DFT (r2SCAN) gives hexagonal Zr3C2Po (No. 194) a ρ of 8.27 g/cm^3, a decomposition energy (negative if stable) of 51 meV atom⁻¹, a cohesion energy of 6.61 eV per atom and a Fermi-level density of states of 0.24 per eV per atom.
hybrid DFT (HSE06) predicts that monoclinic Cu2SiS3 has a computed smallest valence-to-conduction band separation at the same k-point of 1.84 eV. Experimentally, it has a band gap of 2.56 eV (powder).
hybrid DFT (HSE06) gives rhombohedral Li5Zn2N3 (No. 160) a computed smallest valence-to-conduction band separation at the same k-point of 2.04 eV.
DFT (r2SCAN) gives monoclinic La2IrO6 (No. 14) a modulus of rigidity of 38 GPa and a Young's modulus of 99 GPa.
r2SCAN+rVV10, harmonic predicts that tetragonal BaAg2GeS4 (No. 121) has a frequency of the lowest-lying optic mode at the Brillouin-zone centre (r²SCAN, imaginary taken as negative) of -14 1/cm, a highest optical phonon frequency at the Gamma point calculated with r2SCAN without LO/TO splitting of 395 1/cm, a minimum r2SCAN phonon frequency at cell-doubling zone-boundary points (negative if imaginary) of 17 1/cm, a r2SCAN imaginary soft-mode frequency (most negative value, 0 if none) of -14 1/cm and an ω_max (r2SCAN) of 414 1/cm.
DFT (r2SCAN) predicts that the (010) surface of Cr2GeO6 (Pnma) has an ionization energy of 7.37 eV.
r2SCAN+U predicts that LiMnSb3O10 (P42nm) has a formation energy per atom of -1.73 eV per atom.
DFT (r2SCAN) gives tetragonal Be5CN2 (No. 119) a modulus of rigidity of 168 GPa and a Young's modulus of 394 GPa.